r²SCAN gives the Ti-W-Pt compound Ti2WPt [P4/mmm] a ΔEf of -0.57 eV per atom.
r2SCAN+rVV10 gives Rb2YInCl6 [P21/c] an average QTAIM charge of Rb of 0.87 e, an average QTAIM charge of Y of 2.17 e, an average QTAIM charge of In of 0.81 e and an average QTAIM charge of Cl of -0.79 e.
r²SCAN predicts that MgAg6Zn [P-6m2] has a DOS at the Fermi level of 0.23 per eV per atom.
r²SCAN predicts that Ca(AsF6)F [P-1] has an As–F nearest-neighbor distance of 1.70 Å and a Ca–F nearest-neighbor distance of 2.26 Å.
r²SCAN predicts that KMn(CN)3 [P21/c] has a first-order pressure coefficient of the electronic gap of -118 meV/GPa, a calculated band gap volume deformation potential of 3.09 eV, a calculated hydrostatic deformation potential of the lowest direct gap (dE/d ln V) of 2.28 eV, a logarithmic volume derivative of the magnetic moment of 0.21 and a bulk modulus B of 26.2 GPa.
r²SCAN gives CaYPd4Al2 [P-6m2] an Y 4d orbital occupancy per atom of 1.9, a centroid of the occupied Y 4d PDOS (EF = 0) of -2.66 eV, a Pd 4d orbital occupancy per atom of 9.4, a centroid of the occupied Pd 4d PDOS (EF = 0) of -3.42 eV, an Al 3p orbital occupancy per atom of 2.2 and a centroid of the occupied Al 3p PDOS (EF = 0) of -2.99 eV.
r²SCAN gives the La-Ag-Au-Al compound LaAgAu2Al2 [P-3m1] an unscreened Drude plasma energy of 5.13 eV, a lowest of the three principal unscreened plasma energies of 3.18 eV, a lowest-energy plasmon of 11.85 eV, a plasmonic quality factor −ε1/ε2 at 633 nm of 0.30, a solar absorptivity of the opaque material of 37 % and a T_lum (film thickness 10 nm) of 31 %.
r²SCAN predicts that Mg4Pt2In5 [P2/m] has an elastic constant C46 of 3.5 GPa.
r²SCAN predicts that vanadium iron germanide (VFe14Ge) [Cmmm] has a magnetic polarization J of 2.07 T and a spin polarisation at the Fermi level of -37 %.
r2SCAN+rVV10 predicts that Tl2SeBr6 [I4/m] has an electron effective mass m* of 0.45 m_0.
r²SCAN predicts that magnesium nickel silicide (Mg2NiSi2) [C2/m] has an elastic constant C11 of 159 GPa, an elastic constant C12 of 45.4 GPa, an elastic constant C13 of 83.2 GPa, an elastic constant C22 of 191 GPa, an elastic constant C23 of 55.6 GPa and an elastic constant C33 of 148 GPa.
r2SCAN+rVV10 gives C15H15IN2O4 [Cc] a hole effective mass along [100] of 5.8 m_0 and a hole effective mass along b of 10 m_0.
r²SCAN gives indium aluminum fluoride (In2AlF6) [C2/m] an elastic constant C11 of 143 GPa, an elastic constant C12 of -3.8 GPa, an elastic constant C13 of 41.0 GPa, an elastic constant C22 of 119 GPa, an elastic constant C23 of 43.4 GPa and an elastic constant C33 of 137 GPa.
r²SCAN gives the Ni-Pt-Au compound Ni2PtAu [Pmmm] a ⟨V_Bader⟩(Ni) of 10.4 Å³, a ⟨V_Bader⟩(Pt) of 16.6 Å³ and a ⟨V_Bader⟩(Au) of 17.3 Å³.
r²SCAN predicts that L21 Fe2TaAl has a ΔEf of -0.29 eV per atom.
r²SCAN predicts that scandium molybdenum silicide (Sc2Mo4Si5) [Ibam] has an average QTAIM charge of Sc of 1.52 e, an average QTAIM charge of Mo of 0.13 e and an average QTAIM charge of Si of -0.72 e.
r²SCAN predicts that strontium indium ruthenium oxide (Sr2InRuO6) [P21/c] has an effective mass of electrons at an angle of 11° to the normal of the ab plane of 2.5 m_0, an effective mass of electrons along the crystallographic b axis of 4.7 m_0 and an electron mass 11° off the a-axis of 4.8 m_0.
r²SCAN gives the Li-Pt-Au compound Li2PtAu5 [I4/mmm] an average QTAIM charge of Li of 0.88 e, an average QTAIM charge of Pt of -0.44 e and an average QTAIM charge of Au of -0.26 e.
r²SCAN predicts that the Ti-Pt-Au compound Ti5Pt4Au [P4/mmm] has a titanium 3d density of states at the Fermi energy per eV per titanium atom of 0.89, a platinum 5d density of states at the Fermi energy per eV per platinum atom of 0.23 and a gold 5d density of states at the Fermi energy per eV per gold atom of 0.16.
HSE gives manganese oxide (Mn2O3) [R-3] a largest magnitude of the magnetisation integrated over one Mn-centred atomic sphere of 4.09 Bohr magnetons. Experimentally, Mn2O3 (Pbca) has an ordered moment of 4.2 μB (for Mn, 2 K, neutron powder diffraction).
r2SCAN+rVV10 gives CsGe2SbCl8 [P-1] a ΔEf of -1.21 eV per atom.
r2SCAN+rVV10 predicts that MnH2Se2 [C2/m] has a zz component of the Mn electric-field-gradient tensor in its principal axis system of 0.18 ×10²¹ V/m², a (Vxx − Vyy)/Vzz at the Mn site of 0.10, a Mn NQCC (absolute value) of 1.41 MHz, a highest nuclear quadrupole resonance frequency of manganese of 0.423 MHz, a zz component of the H electric-field-gradient tensor in its principal axis system of 3.23 ×10²¹ V/m² and a (Vxx − Vyy)/Vzz at the H site of 0.00.
r²SCAN predicts that the La-Au-In-Ga compound La2Au3InGa4 [P-4m2] has a ΔEf of -0.74 eV per atom.
r²SCAN predicts that strontium palladium oxide (SrPdO3) [R-3c] has a valence-band separation Ev1 − Ev2 of 0.16 eV.